PET-OMAD-S (machine-learned potential) gives trigonal ScInAlN3 [P3m1] a V/N of 10.7 Å³/atom.

GGA-PBE gives HgF2 [Fm-3m] (at 1.5 GPa) a directionally averaged hole effective mass (harmonic mean) of 2.745 m0.

GGA-PBEsol gives orthorhombic Al2GaN3 [Immm] (at the lattice parameters of Sc2GaN3) (remark: without LO-TO splitting) a highest-frequency Γ mode without LO–TO splitting of 490 cm^-1.

GGA-PBE gives tetragonal lead titanate [P4mm] (+1.6% (001) biaxial strain) a calculated direct gap Eg,dir of 2.002 eV.

r²SCAN gives rhombohedral ZrSiC2 [R3m] a formation enthalpy of -0.11 eV/atom.

GGA-PBEsol predicts that orthorhombic WMoNSi [Pmm2] has a density of electronic states g(E) within roughly 0.2 eV on either side of the Fermi level of 0.420 states/eV per atom, a Fermi-surface average of vF of 3.738 10⁵ m/s, an isotropic shear modulus μ (Hill approximation) of 99.47 GPa, an aggregate Young's modulus Y (VRH) of 265.8 GPa, a direction-averaged ωp of 4.088 eV and a direction-averaged ρλ of 14.31 10⁻¹⁶ Ω m².

GGA-PBEsol gives β-SrCN2 [R-3m] (-1.6% biaxial strain in the (0001) plane) an out-of-plane strain ε⊥ for the (0001) orientation of 1.073 %.

GGA-PBEsol predicts that rhombohedral germanium telluride ((0001) biaxial strain, ε∥ = +1.6%, ε⊥ = 0) has an energy difference ΔE with respect to the unstrained lattice of 5.004 meV atom⁻¹ and a mean in-plane stress (negative in compression) of 1.875 GPa.

PBE+D3(BJ) gives cubic K4IF3 [Pm-3m] a calculated band gap of 4.60 eV.

GGA-PBEsol gives B1 magnesium sulfide a lattice parameter along the a axis of 5.180 Å, a theoretical density of 2.694 g/cm3, an average nearest-neighbour interatomic distance of 2.590 Å, a shortest S–X distance (X in the first shell) of 2.590 Å and a longest S–X distance (X = first-shell neighbor) of 2.590 Å. As measured, it has a = 5.2 Å (298 K, X-ray powder diffraction) and a density of 2.68 g/cm³ (cubic, 298 K).

LDA gives trigonal Zn2STe [P3m1] (P = 0.5 GPa) a V/N of 22.5 Å³/atom.

GGA-PBEsol gives hcp scandium [P6_3/mmc] (remark: without LO-TO splitting) a highest-frequency Γ mode without LO–TO splitting of 235 cm^-1. In experiments on it, the highest zone-centre phonon is 230.5 cm⁻¹ (inelastic neutron scattering).

PBEsol+D3(BJ) gives trigonal GaBPSb [P3m1] (+1% (0001) biaxial strain) (remark: doubtful) an average electron effective mass of 0.32 m0.

GGA-PBEsol predicts that rhombohedral ScAlN2 [R3m] (-1.6% [1-100] uniaxial strain) has a vL (polycrystal) of 8.431 km s⁻¹, a transverse elastic wave velocity in the polycrystal of 3.959 km s⁻¹ and a Debye characteristic temperature from elastic data of 575.6 K.

PBE+D3 predicts that tetragonal InBN2 [P-4m2] (-3% (001) biaxial strain) has a V/N of 9.6 Å³/atom.

RPBE predicts that rhombohedral zinc germanium nitride [R-3m] (+2.4% (0001) biaxial strain) has an average electron effective mass of 0.64 m0.